DFT results

## rhombohedral elemental silver (Ag) (R-3m, #166), (10-11) surface, film thickness 4.9 Å
r2SCAN results
WF: 4.5 eV
expt.: Ag (phase not stated): work function = 4.1 eV (adjusted value, contact potential)

## tetragonal RuTiO4(100) slab (P-42_1m, #113), film thickness 7.0 Å
r2SCAN results
WF: 6.5 eV

## TaMo, (010) film, about 9 Å thick ({110} on the underlying cubic axes), with Ti for the outermost Ta
PBEsol results
WF: 4.5 eV

## 1T-TiSSe, isolated sheet, 5-layer slab
PBEsol results
WF: 5.6 eV

## hexagonal InMo3Te3(0001) slab (P6_3/m, #176), film thickness 11.4 Å
LDA results
WF: 4.8 eV

## trigonal NiFe2(10-10) slab (P-3m1, #164), film thickness 10.5 Å
PBE results
WF: 4.2 eV

## tetragonal AgTh2(101) slab (I4/mcm, #140), film thickness 4.5 Å
PBEsol results
WF: 3.4 eV

## rhombohedral ScCuAsCl (R3m, #160), isolated sheet, 2-layer slab
LDA results
remark: doubtful
WF: 3.9 eV

## orthorhombic VHfO4(010) slab (Cmmm, #65), film thickness 9.9 Å
PBEsol results
WF: 4.9 eV

## tetragonal dinickel boride (Ni2B) (I4/mcm, #140), (101) surface, film thickness 8.0 Å
vdW-DF-cx results
WF: 5.0 eV

## monoclinic WNbS4 (Pm, #6), isolated sheet, 2-layer slab
r2SCAN results
WF: 6.1 eV

## tetragonal FeMnVTi(110) slab (P4mm, #99), film thickness 8.1 Å
AM05 results
remark: doubtful
WF: 4.2 eV

## rhombohedral ReSSe (R3m, #160), isolated sheet, 3-layer slab
LDA results
remark: doubtful
WF: 4.4 eV

## aluminium (Al), (111) surface slab, slab thickness of about 12 Å
PBE results
WF: 4.1 eV

## WC-type NbN (P-6m2), (11-20) surface, 5.9 Å film
PBE results
WF: 4.0 eV
expt.: NbN (phase not stated): work function = 3.92 eV

## rhombohedral VTaC2(11-20) slab (R-3m, #166), film thickness 9.2 Å
PBE results
WF: 4.1 eV

## B27-titanium monoboride(001) slab, film thickness 9.0 Å
PBE results
WF: 3.7 eV

## tetragonal LiZr(100) slab (P4/nmm, #129), film thickness 6.0 Å
PBEsol results
WF: 3.1 eV

## Zr3Mg, (111) surface slab, slab thickness of about 10 Å
PBEsol results
WF: 4.1 eV

## FeNi, (110) surface slab, roughly 9 Å in thickness, corresponding to a {100} face of the cubic parent
LDA results
WF: 4.5 eV

## MnP-type nickel monosilicide(100) slab (Pnma, #62), film thickness 5.1 Å
LDA results
WF: 5.1 eV
expt.: NiSi (Pnma): work function = 4.82 eV

## CoAl6, (001) film, about 13 Å thick, with Cu for the outermost Al
r2SCAN results
WF: 4.5 eV

## tetragonal Nb5Te4(001) slab (I4/m, #87), film thickness 5.5 Å
PBEsol results
WF: 4.1 eV

## gold (Au), (111) surface, film thickness 9.4 Å
PBEsol results
WF: 5.3 eV
expt.: work function = 5.31 eV ((111) face)

## cubic HgSr(110) slab (Pm-3m, #221), film thickness 5.7 Å
PBE results
WF: 2.7 eV

## tetragonal CoMnBaAs2(100) slab (I-4m2, #119), film thickness 6.0 Å
PBE results
WF: 3.1 eV

## MgIn5, (10-10) film, about 10 Å thick ({11-20} on the underlying hexagonal axes), with Al for the outermost In
PBE results
WF: 4.1 eV

## AlCu (P4/mmm), (110) surface, 11.8 Å film
LDA results
WF: 4.7 eV

## MoW2S6, point defect Bi_W (site 1 of 2) in a sheet, 25% Bi doping
PBE results
WF: 5.5 eV

## LaGeSn (I-4m2), (100) surface, 4.3 Å film
PBE results
WF: 3.5 eV

## orthorhombic Sn4Cu(110) slab (Ccce, #68), film thickness 5.6 Å
PBE+D3 results
WF: 4.2 eV

## CoFe, (010) film, about 12 Å thick ({110} on the underlying cubic axes), with Mo for the outermost Fe
LDA results
WF: 4.6 eV